CaPdAg (space group Imma), on the lattice of CaPdCu | optPBE-vdW | density of states within about 0.2 eV of the Fermi level 0.295 states/eV per atom
ordered Ga₀.₇₅Al₀.₂₅P₀.₂₅Sb₀.₇₅ (space group Cm) | MACE-MPA-0 (machine-learned potential) | lowest optical phonon at the zone centre (negative if imaginary) 51.87 cm⁻¹
ordered Mg₀.₇₅Hg₀.₂₅Te (space group P4̄3m), at 2 GPa | B1WC | volume 31.8 Å³/atom
Cu₄FeS₄ (space group I4̄2m) | HISS | net magnetic moment 0.44 μB/atom
AlY₂N₃ (space group Immm), +0.8% biaxial strain in the (010) plane | HISS | calculated band gap 2.18 eV
Ga₆AgCuSc₄ (space group Fmm2) | BEEF-vdW | density of states within about 0.4 eV of the Fermi level 0.564 states/eV per atom
NbAgCu4 (space group F-43m), on the lattice of NbRuCu4 | WC | density of states within about 0.2 eV of the Fermi level 0.445 states/eV per atom
ordered W₀.₂₅Mo₀.₇₅Ru (space group P6̄m2) | MACE-MPA-0 (machine-learned potential) | bulk modulus 276 GPa
TiC (space group P6̄m2) | HISS | volume 10.5 Å³/atom; vs measured: TiC (Fm-3m): volume 10.13 Å³/atom (diffraction)
TiTaNb2 (space group Fm-3m), on the lattice of TiTaMo2 | PBEsol | density of states within about 0.2 eV of the Fermi level 1.629 states/eV per atom | mean Fermi velocity 4.564 10⁵ m/s
Ca2LaTaO6 (space group R-3) | r2SCAN | hole mass (harmonic mean over directions) 2.871 m_e
Tl₂YLaS₄ (space group P2/m), +2.4% biaxial strain in the (001) plane, other dimensions held | LDA | calculated smallest direct gap 1.919 eV
Cu₂SrO₂ (space group I4₁/amd) | r2SCAN+D4 (remark: doubtful: the differences between the cells may be largely numerical noise or rounding) | mean electronic relative permittivity 5.588
MnLa₂O₄ (space group I4/mmm), at 16 GPa | r2SCAN+rVV10 | net magnetic moment 0.00 μB/atom
SnSc₂Sb (space group R3̄m) | MACE-MPA-0 (machine-learned potential) | formation energy -0.67 eV/atom
Hf₂Pb₃O₇ (space group I4/mmm), on the lattice of Ba3Hf2O7 | PBEsol (remark: without LO-TO splitting) | highest zone-center phonon frequency 625 cm-1